CsNaSi2O5 (Pna21): theory against experiment

Volume. In the lab it is 15.50 Å³/atom (diffraction). Calculations give 15.71 Å³/atom with DFT (r2SCAN).